DFT results

DFT-r2SCAN gives colquiriite-type LiCaCoF6 (no spin) a volume of 11.1 Å³ per atom.
r2SCAN+rVV10 predicts that Co(IO3)3 [P63, no. 173] has a volume of 13.5 Å³ per atom.
r2SCAN+rVV10 predicts that Rb3Au3P2 [R-3m] has a volume of 28.3 Å³ per atom.
r2SCAN+U gives LiMnFeCl6 [Pnn2, no. 34] a volume of 21.2 Å³ per atom.
r2SCAN+rVV10 gives AgHgAsTe3 [Cc, no. 9] a volume of 29.3 Å³ per atom.
DFT-r2SCAN predicts that SrAgSi [P-6m2, no. 187] has a volume of 25.1 Å³ per atom.
DFT-HSE06 gives Na3HfF7 [Cm, no. 8] a volume of 14.0 Å³ per atom.
DFT-r2SCAN gives Mn2MoGa [I4/mmm, no. 139] a volume of 14.3 Å³ per atom.
r2SCAN+U predicts that Cd2CoO4 [Imma] has a volume of 12.3 Å³ per atom.
DFT-r2SCAN gives TaP [P63/mmc, no. 194] a volume of 16.0 Å³ per atom.
r2SCAN+rVV10 gives ilmenite-type TlSbO3 a volume of 17.2 Å³ per atom. In experiments on TlSbO3 (P6322), the volume is 17.40 Å³/atom (diffraction).
DFT-r2SCAN predicts that K3Cu3P2 [R-3m] has a volume of 23.1 Å³ per atom. Experimentally, it has a volume of 23.53 Å³/atom (diffraction).
DFT-r2SCAN predicts that Sb3O4Cl [P2/c, no. 13] has a volume of 18.4 Å³ per atom.
DFT-PBEsol predicts that RbNaBe2F6 [P21, no. 4] has a volume of 15.1 Å³ per atom.
DFT-r2SCAN gives BaPdF4 [P42/mmc, no. 131] a volume of 20.2 Å³ per atom.
r2SCAN+rVV10 predicts that K3TiS4 [C2/m, no. 12] has a volume of 29.5 Å³ per atom.